{"compound": "monoclinic Bi₂NiMnO₆", "space_group": "No. 15", "method": "r2SCAN+U", "magnetic moment [μB per atom]": 0.50, "measured": "Bi2NiMnO6 (monoclinic rock-salt ordered double perovskite, C2): saturation moment per atom 0.41 μB (ceramic, 5 K, SQUID magnetometry)"}
{"compound": "LuTiO3", "space_group": "Pnma", "method": "r2SCAN+U", "magnetic moment [μB per atom]": 0.20}
{"compound": "infinite-layer SrCuO₂", "method": "DFT (r2SCAN)", "magnetic moment [μB per atom]": 0.00}
{"compound": "monoclinic Gd₂Ge₂O₇", "space_group": "No. 12", "method": "DFT (r2SCAN)", "magnetic moment [μB per atom]": 0.00}
{"compound": "tetragonal BaNiZn", "space_group": "No. 129", "method": "r2SCAN+rVV10", "magnetic moment [μB per atom]": 0.00}
{"compound": "InV2O5", "space_group": "Cmcm", "method": "DFT (r2SCAN)", "magnetic moment [μB per atom]": 0.38}
{"compound": "monoclinic V₃SCl₇", "space_group": "No. 8", "method": "r2SCAN+U+rVV10", "magnetic moment [μB per atom]": 0.00}
{"compound": "FeTi2(PO4)3", "space_group": "R-3c", "method": "r2SCAN+U", "magnetic moment [μB per atom]": 0.28}
{"compound": "tetragonal V₂O(PO₄)", "method": "DFT (r2SCAN)", "magnetic moment [μB per atom]": 0.62, "measured": "VP0.5O2.5 (alloy, C2/c): saturation moment per atom 0.0775 μB (2 K, magnetisation)"}
{"compound": "rhombohedral TlRuO₃", "space_group": "No. 148", "method": "r2SCAN+rVV10", "magnetic moment [μB per atom]": 0.00}
{"compound": "rhombohedral Ag₆MnF₁₂", "space_group": "No. 148", "method": "r2SCAN+U", "magnetic moment [μB per atom]": 0.05}
{"compound": "orthorhombic BaMn₃(PO₄)₃", "space_group": "No. 74", "method": "r2SCAN+U", "magnetic moment [μB per atom]": 0.74}
{"compound": "rhombohedral Tc₂MnBe₁₆", "space_group": "No. 160", "method": "DFT (r2SCAN)", "magnetic moment [μB per atom]": 0.00}
{"compound": "rhombohedral Co₃TeO₈", "space_group": "No. 166", "method": "r2SCAN+U+rVV10", "magnetic moment [μB per atom]": 0.08}
{"compound": "orthorhombic TiCl₂F", "space_group": "No. 71", "method": "r2SCAN+U+rVV10", "magnetic moment [μB per atom]": 0.00}
{"compound": "hexagonal MnTa₄S₈", "space_group": "No. 194", "method": "DFT (r2SCAN)", "magnetic moment [μB per atom]": 0.30}